DFT results

## In2Ga2Sb3As [R3m]
rev-vdW-DF2 results
V/N: 31.6 Å^3/atom

## AlSbO4 [P3121]
DFT-PBEsol results
V/N: 15.3 Å^3/atom

## NbW3S3Se5 [Pm]
PBE+D3(BJ) results
V/N: 19.2 Å^3/atom

## Mg2C [Fm-3m]
DFT (LDA) results
V/N: 13.2 Å^3/atom

## Li2NbBiO6 [R-3], (11-20) biaxial strain, ε = -1%
DFT-PBEsol results
V/N: 11.1 Å^3/atom

## ordered Ge1.5Si1.5N4 [C2]
PET-OMAD-S (machine-learned potential) results
V/N: 10.4 Å^3/atom

## 27R-SiC, uniaxial strain ε = +1.5% along [1-100]
PET-OMAD-S (machine-learned potential) results
V/N: 10.5 Å^3/atom
measured: unstrained SiC (27-layer polytype, R3m): volume = 10.34 Å³/atom (diffraction)

## ordered Zr0.5Ti0.5O2 [Pmmm], uniaxial strain ε = +2% along [001]
PET-MAD-S 1.6 (machine-learned potential) results
V/N: 11.9 Å^3/atom

## Ti4CN [I-4m2], -1% biaxial strain in the (001) plane
DFT-PBEsol results
V/N: 12.5 Å^3/atom

## C15 ScAl2 [Fd-3m]
DFT-PBE results
V/N: 18.2 Å^3/atom

## Mg2ZnO3 [I4/mmm], uniaxial strain ε = +0.8% along [100]
SevenNet-0 (machine-learned potential) results
V/N: 9.9 Å^3/atom

## Al4SbP3 [P-43m]
PET-MAD-S 1.6 (machine-learned potential) results
V/N: 22.6 Å^3/atom

## cubic LaAlO3
AM05 results
V/N: 10.7 Å^3/atom
measured: volume = 11.08 Å³/atom (diffraction)

## InSc2AlN4 [P-4m2]
MACE-MPA-0 (machine-learned potential) results
V/N: 13.8 Å^3/atom

## PbSi2 [Cm]
DFT-PBE results
V/N: 26.5 Å^3/atom

## V2Nb3Ta2C7 [R3m], uniaxial strain ε = -1% along [0001]
DFT-PBEsol results
V/N: 10.3 Å^3/atom

## ZrGeO4 [Cmmm]
DFT-PBEsol results
V/N: 11.1 Å^3/atom
measured: ZrGeO4 (I41/a): volume = 10.41 Å³/atom (diffraction)

## Na2CuF4 [P21/c], (100) biaxial strain, ε = +1.5%
DFT-PBEsol results
V/N: 12.4 Å^3/atom
measured: unstrained Na2CuF4 (P21/c): volume = 12.26 Å³/atom (diffraction)

## BiPd [P63/mmc]
DFT-PBEsol results
V/N: 22.5 Å^3/atom
measured: volume = 22.04 Å³/atom (diffraction)

## ordered In0.5Ga0.5Te [P-3m1]
r2SCAN+rVV10 results
V/N: 33.2 Å^3/atom

## ordered SnS0.5Te0.5 [Pm]
DFT-PBEsol results
V/N: 29.0 Å^3/atom

## Ge2Ga2Se5 [P-3m1]
DFT (LDA) results
V/N: 20.7 Å^3/atom

## Hf4Sn2SiGeO16 [P-4m2]
DFT-PBEsol results
V/N: 12.0 Å^3/atom

## ordered Hf0.125Ti0.875Si [Pmmm]
vdW-DF2 results
V/N: 16.1 Å^3/atom